Computed values

[BEEF-vdW] HfZrCN (space group Pmn2₁, no. 31): volume = 13.0 Å³ per atom
[mBEEF] VNi₃Se₄ (space group P4̄3m, no. 215): energy of formation = -0.43 eV per atom
[DFT (PBEsol)] NbW₅ (space group P3̄m1, no. 164): resistivity at 300 K = 4.0 μΩ cm
[HSE06 hybrid DFT] Na2MoOBr5 (space group I4mm) (remark: not the ground state): lowest optical phonon at the zone centre (negative if imaginary) = -37.31 cm⁻¹
[PET-OMat-S (machine-learned potential)] AgSr2Br5 (space group C2/c): lowest optical phonon at the zone centre (negative if imaginary) = 26.29 cm⁻¹
[DFT (PBEsol)] gamma-lead tetragermanate (remark: without LO-TO splitting): top optical phonon = 876 cm⁻¹
[r2SCAN meta-GGA] In₃PAsSb (space group Cm, no. 8): energy of formation = -0.31 eV per atom
[r2SCAN meta-GGA] InGaAsP (space group I2₁2₁2₁, no. 24): volume = 24.1 Å³ per atom
[rev-vdW-DF2] PbGe₃Sn₂S₂Se₄ (space group Amm2, no. 38) (remark: doubtful: the gap is so narrow that the bands may be inverted): mean electron mass = 0.16 electron masses
[HSE06+D3(BJ)] InGaS₃ (space group Cmc2₁, no. 36), -3% uniaxial strain along [100], other dimensions held: calculated band gap = 2.99 eV [experiment: unstrained InGaS3 (P61): band gap 2.73 eV (imaging spectroscopic ellipsometry)]
[DFT (PBEsol)] Mo₃As₂P (space group R32, no. 155): longitudinal speed of sound in a polycrystal = 6.654 km/s, transverse speed of sound in a polycrystal = 3.790 km/s, elastic Debye temperature = 505.5 K
[TASK] Ca2ZnO3 (space group Cmc21) (remark: doubtful): hole mass (harmonic mean over directions) = 2.138 m_e
[r2SCAN meta-GGA] Ni₃PtAl₄ (space group Pmmm, no. 47), on the lattice of Ru3PtAl4: density of states within about 0.2 eV of the Fermi level = 0.387 states/eV per atom
[DFT (PBEsol)] Mg2RuGa3 (space group R-3m), -3% biaxial strain in the (0001) plane: lowest optical phonon at the zone centre (negative if imaginary) = 49.19 cm⁻¹
[r2SCAN meta-GGA] cubic barium difluoride (space group Fm3̄m, no. 225), started as C2/m: lowest optical phonon at the zone centre (negative if imaginary) = 185.0 cm⁻¹, mean lattice thermal conductivity at 300 K = 7.795 W/(m K), mean lattice thermal conductivity at 300 K with a single isotope of each element = 7.816 W/(m K) [experiment: thermal conductivity 10.9 W/(m K) (single crystal, 305 K)]
[r2SCAN meta-GGA] CuSiAsO (space group R3m, no. 160): energy of formation = -0.69 eV per atom
[r2SCAN meta-GGA] cesium dichloroiodate (space group R3̄m, no. 166): volume = 36.3 Å³ per atom [experiment: volume 35.27 Å³/atom (diffraction)]
[HSE06 hybrid DFT] Cd₂PbS₂Te (space group Imm2, no. 44): calculated smallest direct gap = 2.258 eV
[HISS] TiNi2Si2 (space group Fmmm): calculated band gap = 0.00 eV
[PET-OMat-S (machine-learned potential)] CaSn2Te3 (space group Immm) (remark: without LO-TO splitting): top optical phonon = 155 cm⁻¹
[DFT (PBEsol)] Zn₄OTe₃ (space group P4̄3m, no. 215): volume = 23.0 Å³ per atom
[r2SCAN meta-GGA] MgV₂S₆ (space group C2/m, no. 12), -1.5% biaxial strain in the (001) plane: energy relative to the unstrained cell = 2.132 meV/atom, mean in-plane stress, positive in tension = -0.989 GPa
[PET-OMAD-S (machine-learned potential)] Mg2ScIn (space group P4/mmm): shear modulus (Hill average) = 22.60 GPa, Young's modulus (Hill average) = 59.26 GPa, elastic constant C11 = 66.58 GPa, elastic constant C12 = 62.28 GPa, elastic constant C13 = 30.14 GPa, elastic constant C33 = 92.59 GPa
[DFT (PBEsol)] Ga₅P₄Sb (space group R3m, no. 160) (remark: without LO-TO splitting): top optical phonon = 368 cm⁻¹
[MEAM (force field)] PtNi (space group R-3m), -1% biaxial strain in the (11-20) plane: volume = 13.1 Å³ per atom
[HISS] In₂SnSTe₂ (space group P3m1, no. 156): calculated band gap = 0.00 eV
[HSE06+D3(BJ)] InS (space group R3m), -1.2% biaxial strain in the (0001) plane: calculated smallest direct gap = 1.938 eV [experiment: unstrained InS (β, orthorhombic): smallest direct gap 2.58 eV]
[rVV10] TlHSe (space group P-1): hole mass (harmonic mean over directions) = 1.722 m_e, shear modulus (Hill average) = 7.16 GPa, Young's modulus (Hill average) = 17.75 GPa, Poisson's ratio (Hill average) = 0.240
[r2SCAN meta-GGA] body-centered cubic elemental potassium, +2% biaxial strain in the (001) plane, other dimensions held: resistivity from phonons at 300 K (in the basal plane) = 4.394 μΩ cm, resistivity from phonons at 300 K (along c) = 4.333 μΩ cm, electron-phonon coupling constant λ = 0.125, electrons' mean free path at 300 K = 53.97 nm [experiment: unstrained K (Im-3m): resistivity 6.15 μΩ cm (273 K), resistivity 6.15 μΩ cm (DC), electron–phonon coupling constant 0.13 (recommended thermodynamic lambda)]
[DFT-LDA] LuInB₂O₆ (space group R3̄, no. 148): transverse speed of sound in a polycrystal = 3.365 km/s, elastic Debye temperature = 512.0 K
[HSE06+D3(BJ)] Au₃SF₂ (space group Immm, no. 71), +2.4% uniaxial strain along [100]: volume = 16.5 Å³ per atom
[r2SCAN meta-GGA] MnRe₃Ga₄Si₄ (space group I4mm, no. 107): density = 10.46 g/cm³, mean distance to the nearest neighbour = 2.528 Å, lattice constant a = 4.469 Å, lattice constant c = 15.98 Å, mean distance from Re to its 14 nearest neighbours = 2.773 Å, mean distance from Mn to its 14 nearest neighbours = 2.757 Å